Simulation summary

According to HISS, a (10-11)-oriented PdAg3 surface (space group P63/mmc) (10.1 Å thick) (remark: doubtful: it includes the strain energy of another functional's geometry) has a surface formation energy of 1.03 J/m². At the r2SCAN+SOC level, a gallium atom occupying an aluminum lattice site (Ga(Al)) in ZrRhAl2 (space group P4/mmm) (sublattice concentration 1/16) shows a DOS near E_F (about ±0.4 eV) of 0.537 states/eV per atom. In the lab, Ga2AlN3 (alloy, P63mc) shows a band gap of 4.09 eV (film, photoluminescence peak). According to PBEsol, the (110) surface of Ga2AlN3 (space group C2221) (4.2 Å film) has a theoretical bandgap energy of 0.00 eV. At the HSE06 level, a zinc atom occupying an aluminum lattice site (Zn(Al)) in Sr3TaAl2O9 (space group P-3m1) (sublattice concentration 1/6) shows a DOS near E_F (about ±0.4 eV) of 0.346 states/eV per atom.